{"formula": "fluorite-type SrCl2", "sg": "Fm-3m", "case": "-2.4% uniaxial strain along [110]", "xc": "HSE06+D3", "theoretical lowest direct bandgap [eV]": 6.818, "strain energy per atom [meV per atom]": 1.747, "uniaxial normal stress (compression negative) [GPa]": -0.741, "experimental value": "unstrained SrCl2 (Fm-3m): band gap = 7.5 eV"}
{"formula": "α-GeSe", "case": "biaxially strained by -0.5% in the (001) plane", "xc": "HSE", "theoretical lowest direct bandgap [eV]": 1.416, "experimental value": "unstrained GeSe (Pnma): smallest direct gap = 1.15 eV (single crystal, room-temperature absorption)"}
{"formula": "Mg2SiO4", "sg": "Fd-3m", "case": "-3.6% biaxial strain in the (001) plane", "xc": "HSE", "theoretical lowest direct bandgap [eV]": 7.401, "experimental value": "unstrained Mg2SiO4 (forsterite, Pnma): optical gap = 7.5 eV (single crystal, onset of absorption, possibly excitonic, band gap may be higher, optical transmission)"}
{"formula": "YLaAl2O6", "sg": "R-3", "xc": "DD-RSH-CAM", "theoretical lowest direct bandgap [eV]": 7.284}
{"formula": "Rb2PdSe2", "sg": "No. 71", "xc": "GW (G0W0@r²SCAN)", "theoretical lowest direct bandgap [eV]": 2.733}
{"formula": "SrZnO2", "sg": "No. 166", "xc": "r²SCAN+D3(BJ)", "theoretical lowest direct bandgap [eV]": 3.482, "experimental value": "SrZnO2 (Pnma): band gap = 3.95 eV (nanostructure, optical absorption edge)"}
{"formula": "3R-WS2", "case": "biaxially strained by +3% in the (0001) plane", "xc": "HSE12s", "theoretical lowest direct bandgap [eV]": 1.787, "experimental value": "unstrained WS2 (3R, R3m): smallest direct gap = 2.06 eV (77 K, A exciton transition energy, exciton binding not added)"}
{"formula": "Bi2OS2", "sg": "No. 129", "case": "biaxially strained by +3% in the (001) plane", "xc": "HSE06+D3", "theoretical lowest direct bandgap [eV]": 1.319, "strain energy per atom [meV per atom]": 21.74, "direction-averaged in-plane stress σip (positive for tension) [GPa]": 5.301, "experimental value": "Bi2OS2 (P4/nmm): optical gap = 0.99 eV (from a Tauc plot that assumes a direct transition, at an unstated temperature, by diffuse reflectance, on a powder)"}
{"formula": "Al3BN2P2", "sg": "No. 115", "case": "biaxially strained by +2.4% in the (001) plane", "xc": "HISS", "theoretical lowest direct bandgap [eV]": 1.837, "strain energy per atom [meV per atom]": 11.14, "direction-averaged in-plane stress σip (positive for tension) [GPa]": 5.720}
{"formula": "KN3", "sg": "No. 123", "xc": "r²SCAN", "theoretical lowest direct bandgap [eV]": 4.051}
{"formula": "Mg2CdZn2S5", "sg": "No. 119", "case": "biaxially strained by -1.5% in the (001) plane", "xc": "HSE", "theoretical lowest direct bandgap [eV]": 3.386}
{"formula": "Ga4TeSeS2", "sg": "No. 160", "xc": "HSE06+D3(BJ)", "theoretical lowest direct bandgap [eV]": 1.204, "hole eff. mass (directional harmonic avg.) [m₀]": 0.265, "shear modulus (VRH average) [GPa]": 23.25, "Young's modulus E in the Hill approximation [GPa]": 57.87, "C11 [GPa]": 108.8, "C12 [GPa]": 27.68}
{"formula": "Ca2SSe", "sg": "No. 123", "case": "+1.5% biaxial strain in (001), no Poisson relaxation", "xc": "HSE", "theoretical lowest direct bandgap [eV]": 3.276}
{"formula": "Al2ZrO5", "sg": "Cmcm", "case": "+1% biaxial strain in the (001) plane, other dimensions held", "xc": "GW (G0W0@r²SCAN)", "theoretical lowest direct bandgap [eV]": 7.179}
{"formula": "ZrO2", "sg": "C2/m", "case": "on the lattice of SnO2", "xc": "HSE", "theoretical lowest direct bandgap [eV]": 6.107, "experimental value": "unstrained ZrO2 (monoclinic, P21/c): smallest direct gap = 5.3 eV (electron energy loss spectroscopy)"}
{"formula": "Ba6MgZnSe8", "sg": "No. 155", "xc": "r²SCAN", "theoretical lowest direct bandgap [eV]": 2.269}